Calculated properties

crystal	space group	lab value	functional	remark	result
kesterite Cu₂ZnGeTe₄	-	Cu2ZnGeTe4 (stannite, I-42m): density 6.067 g/cm³ (300 K, X-ray)	HSE06	-	calculated smallest direct gap 0.83 eV; bandgap calculated with spin–orbit coupling (SOC) 0.48 eV; density 5.85 g/cc; E_hull (compound itself excluded from the hull) -6 meV/atom
Y₄TiSi₂O₉F₆	No. 63	-	HSE06	-	calculated smallest direct gap 4.60 eV
AgIn3P2Te2	P-4m2	-	r2SCAN	-	calculated smallest direct gap 0.31 eV
Ba3Dy4O9	R32	-	HSE06	4f levels left out	calculated smallest direct gap 4.71 eV
AgZn₂AlSe₄	No. 121	-	HSE06	-	calculated smallest direct gap 2.26 eV; bandgap calculated with spin–orbit coupling (SOC) 2.18 eV
Na₂Cu(C₃H₂O₃N₃)₄·6H₂O	No. 2	-	HSE06	-	calculated smallest direct gap 4.85 eV
wurtz-stannite Li₂CdGeO₄	-	-	HSE06	-	calculated smallest direct gap 4.34 eV; bandgap calculated with spin–orbit coupling (SOC) 4.18 eV
K2PtAs2	Cmcm	-	r2SCANh	-	calculated smallest direct gap 1.07 eV; bandgap calculated with spin–orbit coupling (SOC) 1.06 eV; density 4.99 g/cc; E_hull (compound itself excluded from the hull) -13 meV/atom
ZrTaN₃	No. 62	-	HSE06	-	calculated smallest direct gap 0.47 eV
sodium thioarsenite	No. 198	-	HSE06	-	calculated smallest direct gap 3.51 eV; bandgap calculated with spin–orbit coupling (SOC) 3.41 eV
aluminum arsenite	No. 62	-	HSE06	-	calculated smallest direct gap 5.00 eV; bandgap calculated with spin–orbit coupling (SOC) 4.89 eV; density 5.08 g/cc; E_hull (compound itself excluded from the hull) 277 meV/atom
CsTaN₂	No. 122	CsTaN2 (Fd-3m): band gap 2.2 eV (powder, diffuse reflectance)	HSE06	-	calculated smallest direct gap 3.32 eV